At the GGA-PBEsol level, MgCo6Ge3Si3 [P-6m2] (under an applied pressure of 6 GPa) shows an electronic density of states near the Fermi level (within about 0.4 eV) of 0.523 states/eV per atom. At the r2SCAN+SOC level, rutile-type iridium oxide (under uniaxial strain of -1% in the [110] direction) shows an atomic volume of 10.6 Å3/atom. In the lab, unstrained IrO2 (P42/mnm) shows a volume of 10.68 Å³/atom (diffraction). According to GGA-PBEsol, a two-dimensional crystal of TaWTe4 has a ΔE_f of -0.18 eV/atom. At the LDA level, tin [Fmmm] shows an electronic density of states near the Fermi level (within about 0.4 eV) of 0.547 states/eV per atom. At the rev-vdW-DF2 level, WMoTe4 [P-6m2] shows an atomic volume of 25.4 Å3/atom. According to GGA-PBE, Na5AuO2S [P4/mmm] (-2.4% biaxial strain in the (001) plane) has a directional harmonic mean hole mass ⟨1/m_h*⟩⁻¹ of 1.504 m0, a ΔE vs. the undeformed cell of 5.618 meV/atom and an avg. in-plane stress (+ = tension) of -1.822 GPa. According to MACE-MPA-0 (machine-learned potential), MgZnAl4O8 [F-43m] (-3% uniaxial strain along [001]) has a ΔE vs. the undeformed cell of 4.578 meV/atom and a uniaxial stress (tension positive) of -4.825 GPa. According to Stillinger-Weber (force field), Cd2HgZn3Te6 [P3m1] (P3m1 ordering, 30% unlike pairs) has a ΔE relative to the P3m1 ordered structure (20% unlike pairs) of 0.002 meV/atom. According to GGA-PBEsol, Sr2TiNbO6 [P4/mmm] has an elastic constant C33 of 358.8 GPa and an elastic constant C44 of 86.45 GPa. According to MACE-MPA-0 (machine-learned potential), ZrSiC2 [P63mc] has a K_0 of 147 GPa. At the GGA-PBE level, BaCaRu2O6 [P4/mmm] shows an electronic density of states near the Fermi level (within about 0.2 eV) of 0.462 states/eV per atom, a near-E_F spin polarization of -4.76 % and a largest atomic spin magnetic moment of 1.280 μ_B. According to PET-OMAD-S (machine-learned potential), GeSn2N4 [Pm] has a lowest Γ-point phonon frequency excluding acoustic modes (imaginary reported as negative) of -143.2 cm^-1. According to PET-OMat-S (machine-learned potential), HgZnSnS4 [I-4] has a ΔE_f of -0.41 eV/atom. At the rigid-ion Morse (force field) level, Mg3MnZn2O6 [P3m1] (P3m1 order with 0% unlike pairs) shows a ΔE relative to the P3m1 ordered structure (25% unlike pairs) of -0.016 meV/atom. According to GGA-PBE, CsAgF3 perovskite (+3% isotropic strain within the (001) plane) has an atomic volume of 19.8 Å3/atom. As measured, unstrained CsAgF3 (I4/mcm) has a volume of 17.94 Å³/atom (diffraction). At the GGA-PBE level, V3Mn20C6 [Fm-3m] shows an atomic volume of 9.7 Å3/atom. According to r²SCAN, Zn2Al5 [C2/m] (+1.5% isotropic strain within the (001) plane) has a cell parameter a of 9.458 Å, a b-axis length of 2.887 Å, a unit-cell parameter c of 8.207 Å, a mass per unit volume of 3.959 g/cm^3, a mean nearest-neighbor separation of 2.766 Å and a minimum distance from Al to its nearest neighbors of 2.775 Å. At the GGA-PBE level, ScInAl2N4 [P3m1] (-0.75% biaxial strain in the (11-20) plane) shows a cell parameter a of 3.319 Å, a unit-cell parameter c of 10.68 Å, a mass per unit volume of 4.366 g/cm^3, a mean nearest-neighbor separation of 1.953 Å, a minimum distance from In to its nearest neighbors of 2.098 Å and a maximum distance from In to its first-shell neighbors of 2.215 Å. According to GGA-PBE, hcp Co [P63/mmc] has a magnetic moment per atom of 1.62 μB per atom. Measurements on it find a saturation moment per atom of 1.71 μB (298 K). At the GLLB-SC level, MoWO6 [P4mm] (under uniaxial strain of -1.2% in the [110] direction) (remark: doubtful: the cells may differ in a second way, such as a distortion that only some of them made, so their differences needn't come from the stated change) shows a calculated bandgap of 1.56 eV. According to PET-OMat-S (machine-learned potential), Sc3In2Al3N8 [Cm] has a ΔE_f of -1.01 eV/atom. At the PBE+D3(BJ) level, W4Se5Te3 [Cm] (applied [100]–[010] shear of +3.6%) shows a mean nearest-neighbor separation of 2.582 Å, a minimum distance from Se to its nearest neighbors of 2.530 Å and a maximum distance from Se to its first-shell neighbors of 2.559 Å. According to Tersoff (force field), hexagonal-diamond germanium [P63/mmc] (-3% isotropic strain within the (0001) plane) has a ΔE vs. the undeformed cell of 24.79 meV/atom and an avg. in-plane stress (+ = tension) of -6.107 GPa. According to HSE06@PBE, a sheet of Pb2SSe (-1% uniaxial strain in its plane, at right angles to a shortest lattice vector) (remark: doubtful) has an EA of 2.91 eV. At the r²SCAN level, a two-dimensional crystal of tin monoxide shows a calculated bandgap of 2.93 eV. According to r²SCAN, TiMoSe4 [P-6m2] (under uniaxial strain of -1.5% in the [0001] direction) has an electronic density of states near the Fermi level (within about 0.2 eV) of 0.190 states/eV per atom. According to GGA-PBEsol, rokühnite (H4FeO2Cl2) has a largest atomic spin magnetic moment of 3.338 μ_B. At the SCAN level, Ga3Te2S [P-3m1] (P3m1 ordering, 17% unlike pairs) (remark: doubtful: it includes the strain energy of another functional's geometry) shows a ΔE_f of -0.20 eV/atom. At the GGA-PBE level, hcp silver [P63/mmc] (under uniaxial strain of +0.5% in the [0001] direction) shows an electronic density of states near the Fermi level (within about 0.2 eV) of 0.294 states/eV per atom, a ΔE vs. the undeformed cell of 0.153 meV/atom and a uniaxial stress (tension positive) of 0.562 GPa. According to GGA-PBE, KYTi2O6 [P4/mmm] (on the lattice of KYSn2O6) (remark: doubtful) has a m_e* of 0.67 m0. At the GGA-PBEsol level, Pd3Ni3GeSi2 [Pm] (-1.5% uniaxial strain along [100]) shows a maximum distance from Ni to its first-shell neighbors of 2.831 Å and a mean transverse strain ε_trans of 0.603 %. According to MACE-MPA-0 (machine-learned potential), Cs2NaInF6 [Fm-3m] has a shear modulus (VRH average) of 17.59 GPa, an E_VRH of 44.55 GPa, an elastic constant C11 of 50.36 GPa, an elastic constant C12 of 22.39 GPa, an elastic constant C44 of 20.51 GPa and a VRH Poisson's ratio of 0.266.